At the BEEF-vdW level, Bi2S3 (P21/c) shows a calculated VBM–CBM gap of 0.78 eV. As measured, Bi2S3 (Pnma) has a band gap of 1.29 eV (powder, diffuse reflectance).